First-principles data

r2SCAN + spin-orbit coupling run on Rh₅Co (space group Pmmm) finished: magnetocrystalline anisotropy constant = 0.39 MJ/m³, MAE = 0.20 meV per magnetic atom
r2SCAN with HSE06 band edges run on Ruddlesden–Popper Zr₂Ba₃O₇, substitutional Nb impurity at the Zr site, at the allowed chemical potentials that minimize its formation energy (remark: further charges may be stable) finished: energy of defect formation with the Fermi level at the gap centre = -1.48 eV
r2SCAN + spin-orbit coupling run on CrPd6Al (space group Cmmm) finished: μ_orb of Cr (spins ∥ b) = 0.012 Bohr magnetons, local orbital moment on Cr for spin quantisation along the a axis = 0.016 Bohr magnetons
r2SCAN+rVV10 run on Sb(0001)/rock salt-type KCl(001) stack finished: equilibrium interfacial distance d_0 = 3.51 Å
DFT-r2SCAN run on Zr2CrPt (space group P4/mmm) finished: mean spins by Hirshfeld partitioning (Cr) = 1.39 μB
r2SCAN + spin-orbit coupling run on Ir₃Rh₂Cr₃ (space group Immm) finished: magnetocrystalline anisotropy constant = 7.74 MJ/m³, MAE = 1.8 meV per magnetic atom, anisotropy field = 84 T, magnetic hardness parameter κ = 13.54, theoretical limit of the magnetic energy product (BH)_max = 11 kJ/m³
DFT-r2SCAN run on CrTa₅ (space group C2/m) finished: θ_CW = 51 K, speed of the fastest magnons = 15 km s⁻¹
r2SCAN with HSE06 band edges run on silver tellurite (space group P2₁/c), antisite Ag on the Te sublattice finished: number of unpaired electrons in the -1 charge state = 2
DFT-r2SCAN run on Cu2AuGa2 (space group C2/m), 197Au Mössbauer spectrum finished: Au Mössbauer ΔE_Q = 0.94 mm/s, electric field gradient V_zz at Au = 7.83 ×10²¹ V/m², gold electric field gradient (EFG) asymmetry parameter = 0.92
DFT-HSE06 run on ZB gallium arsenide, Se-Ga pair (Se_{As}–Ga_{As}) finished: binding energy for Ga_{As}× + Se_{As}• → (Ga_{As}–Se_{As})• (positive = bound) = 0.12 eV, binding energy for Ga_{As}′ + Se_{As}• → (Ga_{As}–Se_{As})× (positive = bound) = 0.35 eV, binding energy for Ga_{As}′′ + Se_{As}• → (Ga_{As}–Se_{As})′ (positive = bound) = 0.59 eV
r2SCAN with HSE06 band edges run on LiVO₅Te (space group P2₁2₁2₁), substitutional Co impurity at the Li site (remark: further charges may be stable) finished: (+1/+2) CTL above the VBM = 1.02 eV, (+1/+2) CTL below the CBM = 3.00 eV, (0/+1) CTL above the VBM = 2.74 eV, (0/+1) CTL below the CBM = 1.28 eV
DFT-r2SCAN run on OsCr₂TlO₈ (space group Cmmm), 189Os Mössbauer spectrum finished: Os quadrupole coupling constant = 16.48 mm/s, electric field gradient V_zz at Os = 23.1 ×10²¹ V/m², osmium electric field gradient (EFG) asymmetry parameter = 0.32
r2SCAN with independent particles and G0W0's gap, where absorption reaches 1 per μm run on γ-copper(I) bromide, structure from r2SCAN relaxation finished: calculated optical band gap = 2.46 eV; vs experiment: band gap = 3.07 eV
r2SCAN + spin-orbit coupling run on AlFe₁₄Ti (space group Cmmm) finished: magnetocrystalline anisotropy constant = 0.22 MJ/m³, MAE = 0.019 meV per magnetic atom, anisotropy field = 0.27 T, magnetic hardness parameter κ = 0.26, theoretical limit of the magnetic energy product (BH)_max = 384 kJ/m³
DFT-r2SCAN run on PtPdRhMn (space group Pmmm) finished: manganese electric field gradient (EFG) asymmetry parameter = 0.04
DFT-r2SCAN run on PaMgLi₂S₄ (space group I4̄m2) finished: electric field gradient V_zz at Mg = -0.80 ×10²¹ V/m², magnesium electric field gradient (EFG) asymmetry parameter = 0.00, magnitude of the Mg quadrupole coupling constant = 3.84 MHz, highest-frequency Mg NQR line = 1.15 MHz